First-principles data

[r²SCAN+rVV10] monoclinic K₂Y₄Cu₄Se₉ [C2/m, monoclinic]: density = 5.21 g/cm³, energy above competing phases = 6 meV/atom, cohesive energy = 4.67 eV/atom
[r²SCAN+U] Li2Ni2TeO6 [C2]: formation energy = -1.59 eV per atom
[PBEsol+DMFT at 600 K, paramagnetic] perovskite InCrO₃: largest instantaneous local moment along one axis by DMFT = 3.05 μB, paramagnet's largest lasting local moment along one axis by DMFT = 2.9 μB, gap of the paramagnet by DMFT = 1.7 eV
[r2SCAN] tetragonal Li₃TlSnSe₄ [P-42m, tetragonal]: formation energy = -0.87 eV per atom
[r²SCAN+U] orthorhombic trimanganese tetraoxide [Cmmm, orthorhombic]: net magnetic moment = 0.00 μB per atom [lab value: Mn3O4 (spinel, I41/amd): saturation moment per atom 0.2643 μB (single crystal, magnetometry)]
[r2SCAN] GdSb2O4I [P4/mmm]: theoretical least direct gap = 1.56 eV
[a learned potential, on a structure that the potential relaxed and DFT didn't] monoclinic La₂BeO₄ [C2/m, monoclinic]: volume by a learned potential, on a structure that it relaxed and DFT didn't = 12.83 Å³ per atom, formation energy by a learned potential, on a structure that it relaxed and DFT didn't = -3.487 eV per atom, energy above rivals by a learned potential, on a structure that it relaxed and DFT didn't = 90 meV per atom
[r2SCAN] NaTaO2 [R3m]: volume = 10.9 Å³ per atom
[HSE06] Li5ON [P-6m2]: theoretical band gap = 2.42 eV
[HSE06] monoclinic Tl₃TaO₄ [P2₁, monoclinic]: formation energy = -1.62 eV per atom
[r2SCAN] tetragonal SrCa₂SnS₄ [P4/mmm, tetragonal]: density = 3.49 g/cm³, cohesive energy = 4.56 eV/atom
[r²SCAN+D4] TiIF3 [Cmcm]: volume = 22.0 Å³ per atom
[r2SCAN] Li2ScIn [P63/mmc]: volume = 18.1 Å³ per atom
[r2SCAN] tetragonal Ba₃HfRe₂O₉ [P4/mmm, tetragonal]: formation energy = -2.75 eV per atom
[r²SCAN, on the structure from r²SCAN] monoclinic Y₂TaReN₆ [C2, monoclinic]: electronic permittivity in r2SCAN = 6.51
[HSE06+D3] tetragonal platinum diiodide [I4₁/a, tetragonal]: formation energy = -0.18 eV per atom [lab value: PtI2 (phase not stated): formation enthalpy -16.7 kJ/mol, or -0.0577 eV/atom (298 K)]
[r2SCAN] BaAl2O4 [Imm2]: density = 4.14 g/cm³, energy above competing phases = -22 meV/atom, cohesive energy = 6.26 eV/atom [lab value: BaAl2O4 (P63): density 3.99 g/cm³]
[PBE] tetragonal Ta₄WSiB₂ [I4/mcm, tetragonal]: formation energy = -0.69 eV per atom
[r2SCAN] rhombohedral CuCr₂Se₃Br [R-3m, rhombohedral]: theoretical band gap = 0.00 eV
[r²SCAN+rVV10] tetragonal CsPb₂Br₅: volume = 33.5 Å³ per atom
[r²SCAN+D4] triclinic LuIr₂Te₄I₃ [P-1, triclinic]: formation energy = -0.76 eV per atom
[HSE06] CdInAlTe4 [I-4]: theoretical band gap = 2.18 eV
[a learned potential, on a structure that the potential relaxed and DFT didn't] orthorhombic Nd₂MgO₄ [Cmce, orthorhombic]: volume by a learned potential, on a structure that it relaxed and DFT didn't = 12.86 Å³ per atom, formation energy by a learned potential, on a structure that it relaxed and DFT didn't = -3.493 eV per atom, energy above rivals by a learned potential, on a structure that it relaxed and DFT didn't = 70 meV per atom
[r2SCAN] monoclinic Ca₂Ir₂Pt₇B₅ [Cm, monoclinic]: volume = 14.9 Å³ per atom